NbSTe [P-6m2] | vdW-DF-C09 (remark: doubtful: it includes the strain energy of another functional's geometry) | enthalpy of formation -0.89 eV per atom
monoclinic AgBeN [P2₁/c] | PBEsol | wavenumber of the lowest-lying optical phonon at the Brillouin zone centre (negative if imaginary) 49.82 cm-1
rhombohedral BiSbSe₂Te [R3m], uniaxial strain ε = +2% along [11̄00] | PBE+D3(BJ) | unit-cell edge length c 28.57 Å | theoretical density 7.058 g/cc | mean nearest-neighbor separation 2.941 Å | smallest first-neighbour distance of antimony 2.832 Å | longest Sb bond length in the first coordination shell 2.989 Å | ⟨ε⊥⟩ -0.653 % [experiment: unstrained BiSbSe2Te (R3m): a = 4.16, c = 29.41 Å (powder XRD of crushed crystals)]
hexagonal MoReTe₄ [P6̄m2] | vdW-DF-cx | enthalpy of formation 0.04 eV per atom
perovskite thallium manganese fluoride | r2SCAN (remark: not the ground state) | Hill-averaged shear modulus GH 29.46 GPa | modulus of elasticity (Hill average) 78.51 GPa | C11 127.6 GPa | C12 53.49 GPa | C44 25.25 GPa | largest local spin magnetic moment μ_spin 4.624 μ_B [experiment: ordered moment = 4.9 μB (for Mn, neutron powder diffraction)]
cubic CaZrFe₄ [F4̄3m] | r2SCAN | net spin moment 1.14 μB per atom
HgMnF5 [P21/c] | r2SCAN | net spin moment 0.57 μB per atom
tetragonal NiAl₂ [I4/mmm] | PBEsol | bulk modulus K 134 GPa
rhombohedral CrZrCN [R3m], (0001) biaxial strain, ε = -1% | PBE (remark: not the ground state) | net spin moment 0.54 μB per atom
manganese(II) bromide, nanosheet, +1% in-plane biaxial strain | r²SCAN0 | computed bandgap 5.74 eV
monoclinic ordered Zr₀.₅Ti₀.₅H₂ [C2/m] | WC | density of states at the Fermi energy 0.309 states/eV per atom
trigonal ordered In₀.₂₅Ga₀.₇₅N [P3m1], using the InAl₃N₄ cell parameters | PBE | directionally averaged hole effective mass (harmonic mean) 0.464 m₀